First-principles data

| Compound | Space group | System | Method | Remark | Result | experiment |
|---|---|---|---|---|---|---|
| orthorhombic NiAg8In5 | Amm2, orthorhombic | at p = 10 GPa | PBEsol | - | density of states within about 0.4 eV of the Fermi level 0.312 states/eV per atom | - |
| monoclinic Sr2AuZn | P2_1/m, monoclinic | - | LDA | doubtful: it includes the strain energy of another functional's geometry | energy of formation -0.40 eV per atom | - |
| cubic Ta2Co6B | Fm-3m, cubic | moments aligned ferromagnetically | r2SCAN | - | density of states within about 0.2 eV of the Fermi level 0.426 states/eV per atom; spin polarisation near the Fermi level -86.81 %; largest spin moment on one atom 0.277 μB | - |
| UNCl | P4/nmm | - | rVV10+SOC | - | net moment 0.56 μB per atom | - |
| triclinic RuCo3NiAg3 | P1, triclinic | 40% unlike-species pairs, P1 ordering | r2SCAN | - | density of states within about 0.4 eV of the Fermi level 0.784 states/eV per atom; spin polarisation near the Fermi level -57.97 %; largest spin moment on one atom 2.066 μB | - |
| monoclinic Ta2Pt2SiGe | Pm, monoclinic | - | HISS | - | volume 15.5 Å³ per atom | - |
| triclinic C18H12CuS12 | P-1, triclinic | - | r2SCAN+rVV10 | - | volume 12.4 Å³ per atom | volume = 12.90 Å³/atom (293 K, diffraction) |
| KNaCdSnS4 | I-4 | - | PBEsol | - | mean electron mass 0.28 electron masses | - |
| orthorhombic ScMnGe | Pnma, orthorhombic | - | r2SCAN | not the ground state | density 5.424 g/cm³; mean distance to the nearest neighbour 2.654 Å; lattice constant a 6.815 Å; lattice constant b 3.901 Å; lattice constant c 7.946 Å; shortest distance from Mn to another atom 2.575 Å | - |
| half-Heusler ErNiSb | F-43m | - | MS1 | - | calculated band gap 0.00 eV | - |
| orthorhombic K2CdSiTe4 | Fmm2, orthorhombic | - | HSE06 | - | lattice constant a 12.24 Å; lattice constant b 12.32 Å; lattice constant c 21.52 Å; density 4.479 g/cm³; mean distance to the nearest neighbour 2.855 Å; shortest distance from K to its first shell of neighbours 3.557 Å | - |
| rhombohedral Lu2SnSe | R-3m, rhombohedral | - | HSE06 | - | bulk modulus 58 GPa | - |
| hexagonal Sr2Au2PAs | P-6m2, hexagonal | - | r2SCAN | - | volume 24.0 Å³ per atom | - |
| LaAgZn2 | Fm-3m | - | HSE12 | - | density of states within about 0.2 eV of the Fermi level 0.334 states/eV per atom; mean Fermi velocity 4.922 10⁵ m/s; shear modulus (Hill average) 17.69 GPa; Young's modulus (Hill average) 48.52 GPa; elastic constant C11 88.99 GPa; elastic constant C12 49.72 GPa | - |
| orthorhombic Li2SnTe3 | Imm2, orthorhombic | - | PBEsol | - | lowest optical phonon at the zone centre (negative if imaginary) 19.06 cm⁻¹ | - |
| trigonal Ba3SrPb2O6 | P-3m1, trigonal | - | PBEsol | - | hole mass (harmonic mean over directions) 7.277 m_e | - |
| spinel Ge2SiN4 | - | biaxial ε_∥ = -0.75%, (001) plane | LDA | - | energy relative to the unstrained cell 1.648 meV/atom; mean in-plane stress, positive in tension -3.900 GPa | - |
| trigonal Na2TiF6 | P-31m, trigonal | - | r2SCAN | - | energy of formation -3.47 eV per atom | - |
| hexagonal DyFe3B2 | P6/mmm, hexagonal | - | PET-OMat-S (machine-learned potential) | - | volume 11.2 Å³ per atom | - |
| monoclinic C5H5Cl3Zr | P2_1/m, monoclinic | at p = 1.5 GPa | rVV10 | - | volume 13.4 Å³ per atom | - |
| orthorhombic NbFeIrNi | Pmmm, orthorhombic | biaxial ε_∥ = -4.5%, (001) plane | PBEsol | - | net moment 0.28 μB per atom | - |
| rhombohedral FeNi | R-3m, rhombohedral | - | PBEsol | - | volume 10.8 Å³ per atom | FeNi (P4/mmm): volume = 11.49 Å³/atom (diffraction) |
| triclinic Co2NiPd2Al5 | P-1, triclinic | - | PBEsol | - | energy of formation -0.68 eV per atom | - |
| monoclinic Ag2CaCl4 | C2/m, monoclinic | - | GFN1-xTB (tight binding) | doubtful: it relaxed to a cell whose proportions differ from the given one's by over 8% | bulk modulus 26 GPa | - |
| orthorhombic CuGeP2 | Ama2, orthorhombic | - | PBEsol | - | energy of formation -0.05 eV per atom | - |
| tetragonal TiRuPtAl | I-4m2, tetragonal | - | r2SCAN+rVV10 | - | density of states within about 0.2 eV of the Fermi level 0.250 states/eV per atom; mean Fermi velocity 6.620 10⁵ m/s | - |
| monoclinic Zr8Ir5RhNi2 | Cm, monoclinic | - | PET-OMat-S (machine-learned potential) | - | energy of formation -0.79 eV per atom | - |
| TaAgGa2 | P4/mmm | - | r2SCAN | - | volume 16.1 Å³ per atom | - |
| hexagonal Hf6AlGaP | P-6, hexagonal | - | HSE06 | - | calculated band gap 0.00 eV | - |
| NbPdSi | Pnma | -1% uniaxial strain along [100] | HISS | - | density of states within about 0.4 eV of the Fermi level 0.398 states/eV per atom; energy relative to the unstrained cell 0.953 meV/atom; uniaxial stress, positive in tension -2.087 GPa | - |
| monoclinic GeO2 | C2/m, monoclinic | under uniaxial strain of +1% in the [001] direction | HSE06 | - | lattice constant a 11.09 Å; lattice constant b 15.55 Å; lattice constant c 9.480 Å; density 2.642 g/cm³; mean distance to the nearest neighbour 1.728 Å; shortest distance from O to its first shell of neighbours 1.718 Å | unstrained GeO2 (α, tetragonal, P42/mnm): density = 6.239 g/cm³ (293 K) |
| ZnHfO3 | R-3 | on the lattice of ZnTiO3 | PET-OMat-S (machine-learned potential) | - | bulk modulus 242 GPa | - |